Calculated properties

Compound, Symmetry, System, Theory, Remark, Result, experiment
BaBi2O4, C2/m, -, MS0, doubtful, hole effective mass (harmonic mean over directions) 1.443 m_0, -
Fe2Pd6Ag, C2/m, "(001) surface, 7.6 Å slab", HSE12s, -, work function Φ 4.34 eV, -
Al5P2AsSb2, Imm2, "(100) surface, 6.1 Å slab", r2SCAN, -, E_vac − E_CBM 4.98 eV, -
AgTaCl6, R-3, "Au substituting for Ag, 1 in 4", WC, doubtful: it includes the strain energy of another functional's geometry, substitution energy E_sub 1.32 eV, -
Ca2GaAl2, C2/m, "substitutional lithium on the gallium site, 1/6 substitution", r2SCAN, -, average DOS within approximately ±0.4 eV of the Fermi level 0.477 states/eV per atom, -
TaCuAl6, P4/mmm, "neutral interstitial oxygen atom, 32-site supercell, all Δμ = 0 relative to the elemental phases", PBEsol, -, E_f -3.16 eV, -
PtAu, Cmmm, "(100) surface, 5.6 Å slab", r2SCAN, -, surface energy 1.88 J/m^2, -
Bi2Si3O9, P63/m, "substitutional bromine on the oxygen site (next to 2 Si), 1/18 substitution", PBEsol, -, substitution energy E_sub 6.10 eV, -
TaPt2Se2S3Te, Cm, -, r2SCAN+D3(BJ), -, Se–neighbour distance averaged over the 3 closest atoms 2.539 Å; S–neighbour distance averaged over the 3 closest atoms 2.473 Å, -
scheelite SrWO4, I41/a, "(101) surface, 14.8 Å film", r2SCAN+SOC, -, E_vac − E_CBM 1.05 eV, -
ScTe, P63/mmc, "substitutional copper on the scandium site, 1/16 substitution", r2SCAN+SOC, -, average DOS within approximately ±0.4 eV of the Fermi level 0.602 states/eV per atom, -
Pd6SiSb2, P-62m, -, LDA, -, average DOS within approximately ±0.2 eV of the Fermi level 0.393 states/eV per atom, -
Rh2MoO6, P42/mnm, "neutral oxygen vacancy (site 2 of 2), supercell of 36 atoms", PBEsol, -, average DOS within approximately ±0.4 eV of the Fermi level 0.348 states/eV per atom, -
In6GaBi, P4/mmm, -, MACE-MPA-0 (machine-learned potential), -, cell volume per atom 27.1 A^3/atom, -
Pb3Zn2S2Te3, Cm, "neutral Pb-on-Te antisite (site 3 of 3), 30-atom cell, from the pure elements", mBEEF, doubtful: it includes the strain energy of another functional's geometry, E_f 1.98 eV, -
MnCo6P4, P-6m2, "neutral P vacancy (6-fold site), 33-atom cell, from the pure elements", PET-OMat-S (machine-learned potential), -, E_f 3.07 eV, -
Ba2Sn2S5O, I4/mmm, -, r2SCAN, -, E_form -1.34 eV atom⁻¹, -
Ba2SeTe, R-3m, "(11-20) surface, 19.0 Å film", HSEsol, -, E_vac − E_CBM 2.29 eV, -
Pd2P, Fm-3m, "(111) surface, 19.6 Å slab", BEEF-vdW, -, average DOS within approximately ±0.2 eV of the Fermi level 0.657 states/eV per atom, -
PbO2, Pnma, "substitutional niobium on the lead site, Nb doping level: 12.5%", r2SCAN, -, a-axis lattice constant 7.981 Å; unit-cell edge length b 3.572 Å; unit-cell parameter c 5.663 Å; mean dopant–neighbour distance over the 7 closest atoms 2.106 Å; change in average atomic volume 0.257 %, -
LaSeO3F, P21/m, -, TASK, -, hole effective mass (harmonic mean over directions) 2.731 m_0, -
BaSnO3, Pnma, -, SevenNet-0+D3(BJ) (machine-learned potential), -, cell volume per atom 18.7 A^3/atom, BaSnO3 (Pm-3m): volume 13.87 Å³/atom (diffraction)
Ag2SnSTe2, Cmc21, -, PBEsol, -, cell volume per atom 29.1 A^3/atom, -
Ta6MoC7, C2/m, "neutral Ta vacancy (site 1 of 3), 42-atom cell, from the pure elements", r2SCAN, -, E_f 3.40 eV, -
Zr5C4, R-3m, "(10-11) surface, 11.5 Å slab", PBEsol, -, average DOS within approximately ±0.2 eV of the Fermi level 0.613 states/eV per atom, -
Ta5WCo4, P4/mmm, -, PBEsol, -, cell volume per atom 14.4 A^3/atom, -
Mg6Bi2N, Fm-3m, "(111) surface, 20.8 Å film", MACE-MPA-0 (machine-learned potential), -, surface energy 0.37 J/m^2, -
Sc3PdPt2Sn3, P-62m, -, r2SCAN, -, cell volume per atom 19.5 A^3/atom, -
CoPt3, Pm-3m, "(111) surface, 4.4 Å slab", PBEsol, -, average DOS within approximately ±0.2 eV of the Fermi level 1.427 states/eV per atom; DOS spin polarization near EF -44.11 %; maximum atom-resolved spin moment 2.118 Bohr magnetons, -
Sr2Rh3PtGa4, P-4m2, "substitutional tin on the gallium site (site 2 of 3), 1/16 substitution", HSE06, -, substitution energy E_sub 0.24 eV, -
Y6AsBi3Sb2, C2, -, PBEsol, -, "average DOS within approximately ±0.4 eV of the Fermi level 0.181 states/eV per atom; E_mix (ref. Y6AsSb5 and Y6AsBi5, both C2/m) 0.975 meV atom⁻¹", -
Sn3Ge12Si, Pm, "neutral germanium vacancy (site 3 of 12), supercell of 32 atoms", PBEsol, -, calculated energy of the lowest unoccupied state relative to the highest occupied state 0.000 eV, -